Computed values

When SrZn7O8 [P3m1] is calculated with rigid-ion Morse (force field), the lowest ω_opt(Γ) (< 0 if imaginary) is 78.43 cm-1.
We ran DFT (PBEsol) on Mo3GaC2 [P6_3/mmc] (fixed Cr3GaC2 cell) and found that its bulk elastic modulus is 540 GPa.
We ran HSE06+BSE on Sr2BiSbO6 [R-3] and found that its R at 589 nm is 16.16 % and its refractive index at 589 nm is 2.344.
When cubic barium stannate (P = 2 GPa) is calculated with r2SCAN meta-GGA, the bulk elastic modulus is 168 GPa. Experiment gives BaSnO3 (Pm-3m) at ambient pressure a bulk modulus of 145.87 GPa (ceramic, 298 K, 95% dense, derived from measured E and G).
We ran DFT (PBEsol) on NbMnGaC [P-6m2] and found that its volume is 12 Å^3/atom.
When Ta4Mo [R-3m] is calculated with SG4, the computed band-gap energy is 0.0 eV.
We ran r2SCAN meta-GGA on CV2 [P-3m1] (+2% equibiaxial strain in (11-20)) and found that its strain along the (11-20) plane normal is -1.011 %.
When ordered Sr0.5Ca0.5P2O4 [Cm] is calculated with HSE06+D3(BJ), the computed minimum vertical band gap is 4.791 eV and the optical transition energy (median) is 9.650 eV.
When KAg3ZnC6N6 [P312] is calculated with SevenNet-0 (machine-learned potential) (remark: without LO-TO splitting), the maximum zone-center phonon frequency (no LO-TO splitting) is 2165 cm-1.
When Ta2VW3 [P4/mmm] is calculated with r2SCAN+SOC, the formation energy per atom is -0.1 eV atom⁻¹.
We ran r2SCAN0 on LaCuCdAs2 [P3m1] and found that its computed band-gap energy is 1.4 eV.
We ran DFT-LDA on Co2Pt [Cm] and found that its net spin moment is 1.2 μB/atom.
When Co2VSi2 [I4/mmm] (fixed Co2ZrSi2 cell) is calculated with r2SCAN meta-GGA, the density of states within about 0.2 eV of the Fermi energy is 0.661 states/eV per atom, the spin polarization ratio near the Fermi energy is 12.67 %, the Hill-averaged shear modulus GH is 58.22 GPa, the Young's modulus E in the Hill approximation is 152.2 GPa, the stiffness matrix element C11 is 196.1 GPa and the stiffness matrix element C12 is 70.14 GPa.
When CB4Cl6O [R3m] (P = 1 GPa) is calculated with evGW0@PBEsol, the computed band-gap energy is 6.9 eV.
We ran r2SCAN meta-GGA on Pd2B [Pnnm] (uniaxial strain ε = -0.8% along [010]) and found that its lattice parameter along the a axis is 4.747 Å, its unit cell dimension b is 5.092 Å, its c is 3.159 Å, its D_calc is 9.728 g cm⁻³, its mean nearest-neighbour (NN) spacing is 2.113 Å and its minimum first-shell distance around B is 2.113 Å. In experiments on Pd2B (Pnnm), a = 4.692, b = 5.127, c = 3.11 Å (diffraction, on the paper's own axes). In experiments on unstrained Pd2B (anti-CaCl2 type, Pnnm), the density is 9.93 g/cm³ (calculated from lattice constants, X-ray).
When Sc2Ir2Zn [Immm] is calculated with DFT-LDA, the density of states within about 0.2 eV of the Fermi energy is 0.532 states/eV per atom.